Simulation summary

With DFT (r2SCAN), we obtain for NiZnCl6 (R-3) (on the lattice of NiCuCl6) a mean nearest-neighbor separation of 2.263 Å and a Zn-site bond length averaged over the 6 nearest neighbours of 2.443 Å. Calculations on orthorhombic SiGe11 (C222) with SevenNet-0 (machine-learned potential) yield an elastic-constant Debye temperature TD of 209.0 K. Calculations on orthorhombic Y4PdPtN4 (Cmmm) (keeping the La4PdPtN4 lattice) with DFT (r2SCAN) yield an average DOS within approximately ±0.2 eV of the Fermi level of 0.037 states/eV per atom. With hybrid DFT (HSE06), we obtain for rock-salt strontium oxide (Fm-3m) a lattice constant a of 5.166 Å, a mass per unit volume of 4.992 g cm⁻³, a mean nearest-neighbor separation of 2.583 Å and a shortest interatomic distance involving Sr of 2.583 Å. Measurements on it find a = 5.16 Å (cubic) and a density of 4.99 g/cm³ (cubic, single crystal, 300 K). Calculations on hexagonal TiWMo2Co12 (P-6m2) with EAM (force field) (remark: without LO-TO splitting) yield a highest phonon wavenumber at q = 0 (without LO–TO splitting) of 334 cm^-1. With hybrid DFT (HSE06), we obtain for monoclinic Mg4Zn3CdSe8 (C2) (ε_[001] = +4.5%, uniaxial) a calculated smallest direct gap of 2.682 eV, a harmonic mean of the directional hole effective masses of 0.430 mₑ, an E(ε) − E(0) of 8.534 meV/atom and a uniaxial stress (+ tensile, − compressive) of 2.353 GPa. With MACE-MPA-0 (machine-learned potential), we obtain for MgZrSc5Sn (Amm2) an atomic volume of 23 Å^3/atom. Calculations on Ce2AgAuSi2 (P3m1) with MACE-MPA-0 (machine-learned potential) yield an elastic modulus C44 of 39.81 GPa, a Voigt-Reuss-Hill Poisson ratio ν_VRH of 0.268, a longitudinal sound speed in the polycrystalline material of 3.868 km/s, a polycrystalline transverse sound velocity of 2.179 km/s and an elastic-constant Debye temperature TD of 256.9 K. Calculations on orthorhombic Pt6Co5Si (Cmmm) with PET-OMat-S (machine-learned potential) yield a shear modulus (VRH average) of 80.76 GPa, a Hill-averaged Young's modulus of 212.0 GPa, a Voigt-Reuss-Hill Poisson ratio ν_VRH of 0.312, a longitudinal sound speed in the polycrystalline material of 4.403 km/s, a polycrystalline transverse sound velocity of 2.300 km/s and an elastic-constant Debye temperature TD of 321.4 K. With DFT (PBEsol), we obtain for tetragonal Sc5Bi4Te (I4/mmm) an average DOS within approximately ±0.2 eV of the Fermi level of 0.318 states/eV per atom. Calculations on PbHgZn2Se4 (P3m1) with MACE-MPA-0 (machine-learned potential) (remark: without LO-TO splitting) yield a highest phonon wavenumber at q = 0 (without LO–TO splitting) of 185 cm^-1. With hybrid DFT (HSE06), we obtain for NaCl-type uranium arsenide a net spin moment of 1.4 μB/atom. With r2SCAN+rVV10, we obtain for trigonal BaY2Se3 (P-3m1) (ordered, space group C2/m) an average DOS within approximately ±0.4 eV of the Fermi level of 0.429 states/eV per atom. Calculations on LiNbO3-type zinc metatitanate (+0.75% shear deformation between [0001] and [1-100]) with hybrid DFT (HSE06) yield a calculated energy band gap of 4.6 eV. When unstrained ZnTiO3 (R-3) is measured, the band gap is 3.06 eV. With SevenNet-l3i5 (machine-learned potential), we obtain for monoclinic CuV3O8 (C2/m) (under biaxial strain of -1% in the (010) plane) an atomic volume of 13 Å^3/atom. With hybrid DFT (HSE06), we obtain for trigonal MoW2Se3Te3 (P3m1) (remark: doubtful: it includes the strain energy of another functional's geometry) an E_form of -0.2 eV atom⁻¹. With hybrid DFT (HSE06), we obtain for rhombohedral GaAl3P3Bi (R3m) a compression modulus of 75 GPa. Calculations on tetragonal Sc3Au2Ga (P4/mmm) with SevenNet-l3i5 (machine-learned potential) yield an elastic modulus C44 of 31.35 GPa, a Voigt-Reuss-Hill Poisson ratio ν_VRH of 0.396, a longitudinal sound speed in the polycrystalline material of 3.897 km/s, a polycrystalline transverse sound velocity of 1.619 km/s and an elastic-constant Debye temperature TD of 202.0 K. Calculations on trigonal Y2O (P-3m1) (keeping the Sc2O lattice) with hybrid DFT (HSE06) yield a calculated energy band gap of 0.0 eV. Calculations on InMoW2Se3 (P21/m) with SevenNet-0 (machine-learned potential) yield an E_form of -0.4 eV atom⁻¹. Calculations on cubic tantalum nitride with optB88-vdW yield a compression modulus of 330 GPa. Experiment gives TaN (phase not stated) a bulk modulus of 288 GPa. Calculations on rhombohedral ordered Ge0.125Si0.875 (R-3m) (under biaxial strain of +2.4% in the (0001) plane) with vdW-DF3-opt2 yield a calculated energy band gap of 0.0 eV. Calculations on hexagonal MgWN2 (P63/mmc) (under biaxial strain of -1% in the (0001) plane) with DFT (PBEsol) yield a harmonic mean of the directional hole effective masses of 0.379 mₑ, an E(ε) − E(0) of 5.041 meV/atom and a mean in-plane stress (negative in compression) of -7.765 GPa. Calculations on Hf3NbC2Si2 (P-3m1) (P-3m1 order with 17% unlike pairs) with WC (remark: doubtful: it includes the strain energy of another functional's geometry) yield an E_form of -0.8 eV atom⁻¹. With hybrid DFT (HSE06), we obtain for tetragonal Ni3B (trinickel boride) (I-42m) an average DOS within approximately ±0.4 eV of the Fermi level of 0.452 states/eV per atom. With optB86b-vdW, we obtain for LiNbIrAl (F-43m) a compression modulus of 175 GPa. Calculations on Ta3WAs4 (Cc) with TPSS (remark: doubtful: it includes the strain energy of another functional's geometry) yield an E_form of -0.4 eV atom⁻¹. Calculations on orthorhombic BeSiN2 (Pna21) with HSEsol yield a calculated smallest direct gap of 6.550 eV. With M06-2X, we obtain for InGaS3 (P61) a calculated smallest direct gap of 5.766 eV. When it is measured, the band gap is 2.73 eV (imaging spectroscopic ellipsometry). Calculations on orthorhombic CaZrO3 (calcium zirconate) (Amm2) (keeping the PbZrO3 lattice) with HSE06+BSE yield a median optical transition energy of 7.347 eV. With PET-OMat-S (machine-learned potential), we obtain for orthorhombic PuRuB4 (Cmmm) (ε_[010] = +1%, uniaxial) (remark: not the ground state) an E(ε) − E(0) of 1.270 meV/atom and a uniaxial stress (+ tensile, − compressive) of 4.002 GPa. With WC, we obtain for tetragonal MnNbZn6 (P4/mmm) an average DOS within approximately ±0.2 eV of the Fermi level of 0.406 states/eV per atom, a degree of spin polarisation around EF of -25.31 % and a max. atomic spin moment ms of 2.741 μB.